DFT results

Within MACE-MPA-0+D3(BJ) (machine-learned potential), a neutral Sb-on-In antisite (site 4 of 4) in CdIn4Sb4Se (Cm) (vs. pure elements, 30 atoms/cell) is found to have a formation energy of 1.13 eV. O on the N site in LiUN2 (I4_1/amd) (substituted fraction x = 1/16) was studied in DFT-PBEsol, where its substitution energy equals -2.44 eV. MoVS3Se (P1) was studied in DFT-r2SCAN, where its density of states within about 0.4 eV of the Fermi level equals 0.506 states/eV per atom. Ge substituting for N in AgH4WNS4 (I-4) (1 in 4) was studied in rev-vdW-DF2, where its reflectance at 589 nm equals 32.02 %, its refractive index at 589 nm equals 3.413, its extinction coefficient at 589 nm equals 0.781, its refractive index at 193 nm equals 1.861 and its extinction coefficient at 193 nm equals 1.356. A slab cut parallel to the (11-20) plane of FrLuS2 (~8 Å thick, indexed on the ordered crystal's axes, outermost Fr replaced by K) was studied in HISS, where its electron affinity equals 1.88 eV. Within DFT-r2SCAN, a (101)-oriented PdSe surface (P4_2/mmc) (9.5 Å thick film) is found to have a mean distance to the nearest neighbour of 2.401 Å, a distance between the film's outermost nuclei of 7.728 Å and a shortest distance between two atoms of 2.360 Å. Within HSE06+D3(BJ), In2Ga4Te3Se3 (Cm) is found to have a theoretical smallest direct gap of 1.574 eV. Within DFT-r2SCAN, Re on the Mn site in ScMnGe (P4/nmm) (substituted fraction x = 1/8) is found to have a density of states within about 0.4 eV of the Fermi level of 0.662 states/eV per atom, a spin polarisation near the Fermi level of -4.52 %, a net spin moment of the cell of 23.49 μB and a largest spin moment on one atom of 3.749 μB. Within r2SCAN+SOC, a neutral Sn vacancy in La2Ga2Sn (P4/mbm) (30-atom cell, from the pure elements) (remark: doubtful: it includes the strain energy of another functional's geometry) is found to have a formation energy of 2.44 eV. Within DFT-HSE06, BaCdO2 (Pnma) is found to have a theoretical band gap of 2.32 eV. A neutral Sc vacancy in C14 Laves phase ScTc2 (P63/mmc) (36-atom cell, Sc-rich) was studied in r2SCAN+SOC (remark: doubtful: it includes the strain energy of another functional's geometry), where its formation energy equals 4.43 eV. a (100)-oriented La3Cu surface (Pnma) (10.5 Å thick film) was studied in BEEF-vdW, where its work function equals 3.15 eV. Within DFT-r2SCAN, Sc2CoP (Amm2) is found to have a bulk modulus of 116 GPa. Within TPSS, an isolated sheet of ordered In0.5Al0.375Ga0.125S0.75Se0.25 (remark: doubtful: it includes the strain energy of another functional's geometry) is found to have an energy of mixing from In2Ga2S3Se and In2Al2S3Se as such sheets of 5.495 meV/atom. Mg3Cd4S4Se3 (P1) was studied in GW (G0W0 from r2SCAN), where its theoretical widest gap near the Fermi level equals 2.576 eV and its theoretical gap between filled and empty levels equals 2.576 eV. Within DFT-r2SCAN, MgRh2Pt (P4/mmm) is found to have a lattice constant a of 3.866 Å and a lattice constant c of 3.883 Å. Sr4PSbI2 (P2/m) was studied in DFT-PBEsol, where its theoretical band gap equals 0.93 eV. Within DFT-r2SCAN, the (10-10) surface of Ta2RuAl3 (P63/mmc) (8.8 Å film) is found to have a work function of 4.10 eV. Zn substituting for Si in Cu2CdSiSe4 (Pmn21) (1 in 4) was studied in BLYP, where its theoretical widest gap near the Fermi level equals 0.514 eV and its theoretical gap between filled and empty levels equals 0.000 eV. TaPtGe (Pnma) was studied in DFT-PBEsol, where its theoretical band gap equals 0.00 eV. Within DFT-PBEsol, PrAu2Si2 (I4/mmm) is found to have a lattice constant a of 4.249 Å, a lattice constant c of 10.25 Å, a density of 10.60 g/cm³, a mean distance to the nearest neighbour of 2.591 Å and a shortest distance between two atoms of 2.320 Å. In experiments on it, a = 4.306, c = 10.223 Å (ThCr2Si2-type tetragonal, 300 K, powder X-ray diffraction). A neutral Rb vacancy in CsRbTe (P4/nmm) (24-atom host supercell) was studied in DFT-r2SCAN, where its net spin moment of the cell equals 1 μB and its largest spin moment on one atom equals 0.170 μB. The (101) surface of Hf4FePt (P4/mcc) (6.3 Å film) was studied in r2SCAN+rVV10, where its surface energy equals 2.27 J/m². Within DFT-r2SCAN, InMnGaF6 (P312) is found to have a magnetic moment of 0.56 μB per atom. Within DFT-PBEsol, ZrVSb (I4/mmm) is found to have a lowest optical phonon at the zone centre (negative if imaginary) of 94.05 cm⁻¹. MgLa2Sn9 (P4/mmm) was studied in BEEF-vdW, where its density of states within about 0.4 eV of the Fermi level equals 0.533 states/eV per atom. a (010)-oriented La2NiAu2 surface (C2/m) (8.0 Å thick film) was studied in DFT-PBEsol, where its work function equals 3.31 eV. Within optB88-vdW, a (110)-oriented CrNi4 surface (I4/m) (3.9 Å thick film) is found to have a density of states within about 0.2 eV of the Fermi level of 1.848 states/eV per atom. Within DFT-HSE06, Hf2NbVN4 (Cm) is found to have a density of states within about 0.4 eV of the Fermi level of 0.173 states/eV per atom. Within DFT-PBEsol, Sn substituting for B in CuBS2 (I-42d) (1 in 8) (remark: doubtful) is found to have a substitution energy of 2.32 eV. The (001) surface of In2Sn (C2/m) (19.5 Å film) was studied in DFT-PBEsol, where its density of states within about 0.2 eV of the Fermi level equals 0.478 states/eV per atom. Neutral interstitial H in Al2NP (Pmn2_1) (vs. pure elements, 32 atoms/cell) was studied in SevenNet-l3i5 (machine-learned potential), where its formation energy equals 0.26 eV.